Computed values

crystal & space group & observed & functional & result \\
\hline
SrLaCoO$_{4}$ & I4mm & - & r2SCAN+U & field gradient Vzz (Sr) -2.14 ×10²¹ V/m²; field gradient's asymmetry (Sr) 0.00; quadrupole coupling size (Sr) 15.8 MHz; highest NQR line (Sr) 2.64 MHz; field gradient Vzz (La) -8.44 ×10²¹ V/m²; field gradient's asymmetry (La) 0.00 \\
rocksalt niobium nitride & - & NbN (Fm-3m): plasma energy 8.89 eV (film, Drude-Lorentz fit to a published dielectric function) & DFT-r2SCAN & unscreened plasma energy of free electrons 10.01 eV; lowest plasmon 16.24 eV; plasmonic quality −ε1/ε2 at 633 nm 3.6; sunlight absorbed by an opaque piece 10 %; daylight through a 10 nm film 33 %; mean interband ε2 from 800 to 2500 nm 18 \\
Sc2IrAgGa4 & Amm2 & - & DFT-r2SCAN & permittivity at 633 nm (ε1) 1.4; permittivity at 633 nm (ε2) 21 \\
Ni$_{4}$Pd$_{2}$O$_{9}$ & P-3c1 & - & DFT-HSE06 & sizes of the largest moments within atomic spheres (Ni) 1.61 μB \\
LuTeCl & Pmmn & - & r2SCAN+rVV10 & hole density of states mass 0.89 m_e; effective density of valence states at 300 K 2.1e+19 per cm³; distance to the next valence band 0.85 eV \\
K$_{4}$Zn$_{3}$InF$_{12}$ & Im-3m & - & DFT-r2SCAN & volume 14.4 Å³ per atom \\
cobalt manganite & P4$_{1}$ & - & DFT-HSE06 & computed band gap 1.77 eV \\
Mn3Pt & P63/mmc & Mn3Pt (Pm-3m): bulk modulus 111 GPa & DFT-r2SCAN & bulk modulus 120 GPa \\
C$_{17}$H$_{14}$O$_{6}$ & P-1 & - & r2SCAN+rVV10 shifted to the HSE06 gap & refractive index at long wavelengths 1.89; electronic permittivity 3.57; refractive index at 589 nm 2.00; birefringence at long wavelengths 0.626; birefringence at 589 nm 0.812; Abbe number 8.6 \\
CaAu2P & Cm & - & DFT-r2SCAN & absorption of a small sphere in water (400 to 700 nm) 6.3 μm²/μm³; absorption of a small sphere in water (700 to 1350 nm) 8.9 μm²/μm³ \\
BaIr$_{2}$Ga$_{3}$ & Cmcm & - & DFT-r2SCAN & absorption of a small sphere in water (400 to 700 nm) 22 μm²/μm³; absorption of a small sphere in water (700 to 1350 nm) 6.4 μm²/μm³ \\
La$_{2}$NiPt$_{4}$Si$_{3}$ & P-4m2 & - & DFT-r2SCAN & electrons per atom (filled shells, La 5d) 2.2; band centre from the Fermi level (filled shells, La 5d) -2.94 eV; electrons per atom (filled shells, La 4f) 0.2; band centre from the Fermi level (filled shells, La 4f) -2.28 eV; electrons per atom (filled shells, Ni 3d) 8.9; band centre from the Fermi level (filled shells, Ni 3d) -1.38 eV \\